Simulation summary

When Ga₆AsSb₅ (C222) is calculated with r2SCAN-L, the calculated E_g (direct) is 0.233 eV. When In₄AlP₃As₂ (I4̄m2) (at the lattice parameters of In₄AlP₃Sb₂) is calculated with HSE06 hybrid DFT, the calculated E_g (direct) is 0.812 eV. We ran HISS+SOC on CBr₄ (I4̄2m) and found that its calculated E_g (direct) is 4.846 eV. We ran r2SCAN meta-GGA on silver gold mercury sulfide (AgAu₃Hg₄S₄) (P1̄) and found that its calculated E_g (direct) is 0.940 eV. When Mg₂Zn₂S₂TeSe (Pm) (at the lattice parameters of Mg₂Cd₂S₂TeSe) is calculated with DFT-LDA, the calculated E_g (direct) is 0.826 eV. As measured, unstrained ZnSnO3 (R-3) has a band gap of 3.7 eV (powder, optical absorption). We ran DFT-LDA on ilmenite-type ZnSnO₃ (sheared by +0.75% between the [112̄0] and [0001] axes) and found that its calculated E_g (direct) is 1.540 eV. We ran HSE06 hybrid DFT on Cs₂TeCl₂Br₄ (I4/mmm) and found that its calculated E_g (direct) is 3.183 eV. When zinc-blende SiGe (F-43m) (-1.2% uniaxial strain along [001]) is calculated with HSE06 hybrid DFT, the calculated E_g (direct) is 2.479 eV, the strain energy is 1.169 meV atom⁻¹ and the axial stress under uniaxial loading (tensile positive) is -1.443 GPa. When C₂H₈N₄O₃ (P2₁/c) (under 1 GPa) is calculated with optB86b-vdW, the calculated E_g (direct) is 5.310 eV. When C₅H₈Te₃ (C2/c) is calculated with TASK, the calculated E_g (direct) is 1.424 eV. We ran HSE06 hybrid DFT on SrNiBr6 (R-3) and found that its calculated E_g (direct) is 1.413 eV, its G_VRH is 7.58 GPa, its VRH Young's modulus is 20.26 GPa, its C11 is 29.65 GPa, its C12 is 12.10 GPa and its C13 is 16.80 GPa. When MgGeZnSe₃ (P3m1) is calculated with SCAN+rVV10, the calculated E_g (direct) is 1.284 eV. When Ga₅NPAs₃ (Cm) (under 2 GPa) is calculated with HSE06 hybrid DFT, the calculated E_g (direct) is 0.784 eV. When gold aluminum telluride (AuAlTe₂) (I4̄2d) is calculated with DFT-LDA, the calculated E_g (direct) is 0.375 eV. When Zn3SiSe2F6 (P-3m1) (on the lattice of Zn3SiS2F6) is calculated with DFT-LDA, the calculated E_g (direct) is 3.163 eV. When magnesium lead zinc telluride (MgPb₂Zn₃Te₆) (Pmm2) (at the lattice parameters of MgCd₂Zn₃Te₆) is calculated with HSE06 hybrid DFT, the calculated E_g (direct) is 1.434 eV.